## VIr3 (Pm-3m)
GGA-PBEsol results
density of states N(E) averaged over approximately EF ± 0.2 eV: 0.552 states/eV per atom
⟨vF⟩: 4.756 10⁵ m/s
intraband plasma frequency ωp (isotropic average): 5.563 eV
⟨ρλ⟩ (orientational average): 10.34 10⁻¹⁶ Ω m²

## Ba2LaNbO6 (R-3), -1.6% (0001) biaxial strain
r²SCAN results
remark: without LO-TO splitting
highest-frequency Γ mode without LO–TO splitting: 784 cm^-1

## In2Al2N3As (Cmm2)
HSE06 results
computed Eg: 0.0 eV

## InAlAsSb (Pmm2)
MACE-MPA-0 (machine-learned potential) results
remark: without LO-TO splitting
highest-frequency Γ mode without LO–TO splitting: 310 cm^-1

## Nb3Ru4Cu (I4/mmm), -3.6% biaxial (001) strain at constant perpendicular cell length
r²SCAN results
remark: without LO-TO splitting
highest-frequency Γ mode without LO–TO splitting: 295 cm^-1

## Mg3Pd2Ag3 (P-62m)
SevenNet-0 (machine-learned potential) results
remark: without LO-TO splitting
highest-frequency Γ mode without LO–TO splitting: 262 cm^-1

## Tl2BaPtO4 (I-4m2)
MACE-MPA-0 (machine-learned potential) results
frequency of the lowest Γ-point optical mode (negative values denote imaginary frequencies): -92.50 cm^-1

## Hf2Al (P-62m)
PET-MAD-S 1.6 (machine-learned potential) results
frequency of the lowest Γ-point optical mode (negative values denote imaginary frequencies): 79.09 cm^-1

## Ca2SF2 (P-3m1)
GGA-PBEsol results
computed Eg: 3.6 eV

## Ge3C (R-3m), +2.4% (0001) biaxial strain
MACE-MPA-0 (machine-learned potential) results
frequency of the lowest Γ-point optical mode (negative values denote imaginary frequencies): 37.24 cm^-1

## Ba2CaB2O6 (R-3m)
HSE06 results
computed minimum direct energy gap: 6.024 eV

## V2TaNbC4 (Pmm2)
HSE06 results
formation energy per atom: -0.6 eV/atom

## CdSnSe2 (P4/mmm)
SevenNet-l3i5 (machine-learned potential) results
formation energy per atom: -0.4 eV/atom

## EuBi2O4I (P4/mmm)
HSE06 results
volume: 19 A^3/atom
experiment: volume 18.52 Å³/atom (diffraction)

## CaF2 (Fm-3m), +3% biaxial strain in the (110) plane
r²SCAN results
remark: without LO-TO splitting
highest-frequency Γ mode without LO–TO splitting: 322 cm^-1
experiment: unstrained CaF2 (fluorite, Fm-3m): highest zone-centre phonon 320 cm⁻¹ (Raman spectroscopy)

## Ca2PF (Pmmn)
r2SCANh results
computed minimum direct energy gap: 1.991 eV

## ordered Cd0.2Zn0.8O (I4/mmm)
HSE06 results
formation energy per atom: -1.3 eV/atom

## Ta2Ga (I4/mmm)
GGA-PBEsol results
volume: 17 A^3/atom

## TiPdPtTe3Se3 (R3)
r²SCAN results
remark: doubtful: the gap is so narrow that the bands may be inverted
directional harmonic mean hole mass ⟨1/mh*⟩⁻¹: 0.957 m_e

## Mo2RhCo (Pmmm)
r2SCAN+SOC results
density of states N(E) averaged over approximately EF ± 0.2 eV: 0.571 states/eV per atom
⟨vF⟩: 5.194 10⁵ m/s

## Pd2AgZn (Fm-3m), under an applied pressure of 16 GPa
GGA-PBEsol results
frequency of the lowest Γ-point optical mode (negative values denote imaginary frequencies): 181.4 cm^-1

## Tl2ZrF6 (P-3m1), +2% (0001) biaxial strain
r²SCAN results
remark: without LO-TO splitting
highest-frequency Γ mode without LO–TO splitting: 566 cm^-1

## ScIrSi3 (I4mm), lattice fixed to that of YIrSi3
r²SCAN results
frequency of the lowest Γ-point optical mode (negative values denote imaginary frequencies): 49.53 cm^-1

## CsPdBr3 (C2/m)
r2SCAN+D3(BJ)-ATM results
static relative permittivity: 6

## YAuSi (P6_3mc)
HSE06 results
formation energy per atom: -0.9 eV/atom

## Na2CdSnTe4 (I-4)
GGA-PBEsol results
formation energy per atom: -0.5 eV/atom

## body-centered cubic Mo
r2SCAN-L results
density of states N(E) averaged over approximately EF ± 0.2 eV: 0.624 states/eV per atom
⟨vF⟩: 7.708 10⁵ m/s
intraband plasma frequency ωp (isotropic average): 8.421 eV
⟨ρλ⟩ (orientational average): 6.206 10⁻¹⁶ Ω m²
experiment: plasma energy 7.5 eV; Mo (Im-3m): product of resistivity and mean free path 6.2 10⁻¹⁶ Ω m² (film, 295 K, by Fuchs' model, Fuchs-Sondheimer fit of resistivity against thickness)

## Mg2ZnCd2S5 (Imm2)
PET-OMAD-S+D3(BJ) (machine-learned potential) results
vt (polycrystal): 2.197 km/s
θD^el: 263.3 K

## Heusler NbCo2Al (Fm-3m)
LDA results
total magnetic moment per atom: 0.4 μB per atom
experiment: saturation moment per atom 0.338 μB (at 4.2 or 5 K)

## YPd2AgGa2 (P-3m1)
GGA-PBEsol results
frequency of the lowest Γ-point optical mode (negative values denote imaginary frequencies): 80.53 cm^-1

## Mg2ZrRh4Ge (P4/mmm)
r2SCAN+SOC results
formation energy per atom: -0.8 eV/atom

## MgZn3Se3Te (Amm2), +1.5% biaxial strain in the (001) plane
GGA-PBEsol results
remark: doubtful
one-third of the trace of the high-frequency dielectric tensor: 7.138
direction-averaged n(0): 2.672